DFT results

beta-Zn2V2O7, at 3 GPa / PBE / mean electron mass: 1.35 m_e
CuFeSe2 in P-42m, No. 111 / PW91 (remark: not the ground state) / density of states within about 0.2 eV of the Fermi level: 0.904 states/eV per atom / spin polarisation near the Fermi level: -11.67 % / largest spin moment on one atom: 2.036 μB
ZrNbCrN3 in Imm2, No. 44, -1.5% biaxial strain in the (001) plane / PBEsol / lattice constant a: 3.028 Å / lattice constant b: 4.331 Å / lattice constant c: 9.302 Å / density: 7.573 g/cm³ / mean distance to the nearest neighbour: 2.110 Å / shortest distance from Nb to its first shell of neighbours: 2.125 Å
C3Si in P-4m2, No. 115, -2% biaxial strain in the (001) plane / GW (G0W0 from PBE) / calculated smallest direct gap: 2.817 eV
cuprite (Cu2O), +1.5% uniaxial strain along [111] / PET-OMat-S (machine-learned potential) / lowest optical phonon at the zone centre (negative if imaginary): 45.10 cm⁻¹
In3GaN4 in P3m1, +1% biaxial strain in the (0001) plane / PBE / lattice constant a: 3.528 Å / lattice constant c: 11.30 Å / density: 6.412 g/cm³ / mean distance to the nearest neighbour: 2.107 Å / shortest distance from N to its first shell of neighbours: 1.954 Å / longest distance from N to its first shell of neighbours: 2.207 Å
vacancy-ordered double perovskite Rb2TeCl6 in Fm-3m / revPBE+D3(BJ) (remark: without LO-TO splitting) / top optical phonon: 285 cm-1; vs experimental value: highest zone-centre phonon = 300 cm⁻¹ (powder, Raman)
NbWSSe3 in P3m1, No. 156, -3% biaxial strain in the (0001) plane, other dimensions held / PBE / calculated band gap: 0.00 eV
wurtzite BeO in P63mc / PBEsol / lattice constant a: 2.696 Å / lattice constant c: 4.378 Å / density: 3.014 g/cm³ / mean distance to the nearest neighbour: 1.646 Å / shortest distance from O to its first shell of neighbours: 1.646 Å / longest distance from O to its first shell of neighbours: 1.654 Å; vs experimental value: a = 2.7 Å (hP4), density = 3.02 g/cm³ (wurtzite, ceramic, 298 K)
rutile MoO2 / PBE (remark: doubtful: it includes the strain energy of another functional's geometry) / energy of formation: -1.80 eV/atom; vs experimental value: formation enthalpy = -130 kcal/mol, or -1.879 eV/atom (tetragonal, TiO2 type, 298 K)
MgCo5O6 in P3m1, No. 156, at 8 GPa / MACE-MPA-0 (machine-learned potential) / volume: 11.8 Å³/atom
ZrTiSe4 in P2/m, No. 10, -1.2% biaxial strain in the (100) plane / PBE+D3(BJ) / energy relative to the unstrained cell: 2.809 meV/atom / mean in-plane stress, positive in tension: -1.594 GPa
anatase TiO2 / r2SCAN / static permittivity: 46.9; vs experimental value: static permittivity = 31 (anatase, 298 K, at 1 MHz)
IrMoO5 in Amm2, No. 38, +1.2% biaxial strain in the (001) plane / LDA / calculated band gap: 0.00 eV
Pb2ZrTiO6 in R3m, -3% uniaxial strain along [0001] / PBEsol / volume: 13.1 Å³/atom
Zr4VN5 in R-3m, No. 166 / PET-OMat-S (machine-learned potential) / energy of formation: -1.63 eV/atom
w-BN in P6_3mc, No. 186, -2.4% uniaxial strain along [11-20] / GFN1-xTB (tight binding) / volume: 5.8 Å³/atom; vs experimental value: unstrained BN (F-43m): volume = 5.91 Å³/atom (diffraction)
SnO2 in C222_1, No. 20 / HSE06@PBE / calculated band gap: 3.86 eV; vs experimental value: SnO2 (P42/mnm): band gap = 3.5 eV (n-type electrode)
Ta5C6 in P6_3/mcm, No. 193 / PET-OMat-S (machine-learned potential) / volume: 12.0 Å³/atom
BaSrTi2O6 in P4/mmm, -0.75% biaxial strain in the (001) plane / LDA / mean electron mass: 0.52 m_e
zinc-blende CdSe in F-43m, on the lattice of CdS / GW (G0W0 from PBE) / calculated smallest direct gap: 1.481 eV; vs experimental value: unstrained CdSe (zincblende, F-43m): band gap = 1.7 eV (300 K)
ZrTi3O8 in C222, No. 21, +0.5% uniaxial strain along [010] / PBEsol+U / volume: 12.2 Å³/atom
InGa2ScN4 in P3m1, +0.5% uniaxial strain along [0001] / CHGNet 0.3.0 (machine-learned potential) / volume: 13.5 Å³/atom
CaFe3Mn4O12 in R-3, No. 148 / PBE+U / energy of formation: -1.91 eV/atom